{"compound": "LuO2H", "space_group": "P21/m", "method": "r²SCAN", "magnetic moment [μB/atom]": 0.00}
{"compound": "Rh2TiAl", "space_group": "Fm-3m", "method": "r²SCAN", "volume [Å³/atom]": 14.0}
{"compound": "SiO2 molecular sieve of framework type CFI (455 K, 4 bar)", "system": "single-gas SF6 adsorption", "method": "Our DFT code (PBE-D4)", "heat of adsorption [kJ/mol]": 40.6, "barrier through the crystal [RT]": 0.964}
{"compound": "MoS2 grown at 700 °C (anion share 0.85) with Nb at a doping level of 10^20.3 cm⁻³", "method": "Our DFT code (r2SCAN)", "remark": "an upper limit", "log10 of the compensating charge per cm³": 12}
{"compound": "PtRaSi", "space_group": "P21/c", "method": "r²SCAN", "magnetic moment [μB/atom]": 0.00}
{"compound": "Ir3Si(103) surface", "space_group": "I4/mcm", "method": "r²SCAN", "surface energy [J/m2]": 2.75}
{"compound": "diffused Si junction (initial layer: 30 nm, As 5×10²⁰/cm³, substrate doping: In 6×10¹⁷/cm³, anneal: 0.002 s at 1250 °C, interstitial density ×5)", "method": "VASP (LDA)", "drive-in [nm]": 3.09, "sheet resistance [Ω/sq]": 177, "slope at the junction [nm/decade]": 0.442, "active dopant at the surface [10¹⁹ cm⁻³]": 27.9}
{"compound": "NbTe3", "space_group": "P21/m", "method": "rev-vdW-DF2", "volume [Å³/atom]": 27.2}
{"compound": "Ta6HfMg2O11", "space_group": "P-3m1", "method": "r²SCAN", "shear modulus [GPa]": 102, "Young's modulus [GPa]": 263}
{"compound": "Cs2TiO3", "space_group": "Cmcm", "method": "r2SCAN+rVV10", "density-of-states mass of the electrons [mₑ]": 1.84, "electron mass in the lightest direction [mₑ]": 0.61, "electron mass in the heaviest direction [mₑ]": 4.86, "electrons' distance to the next band at their edge [eV]": 0.81, "density-of-states mass of the holes [mₑ]": 6.33, "hole mass in the lightest direction [mₑ]": 6.73}
{"compound": "CsNiCl3-type CdCsBr3", "method": "r2SCAN+rVV10", "calculated band gap [eV]": 3.53, "experimental value": "optical gap 4.1 eV (experimental value quoted from earlier work)"}
{"compound": "V2AgSbO8", "space_group": "C2/m", "method": "DFT-LDA", "density [g/cm³]": 4.61}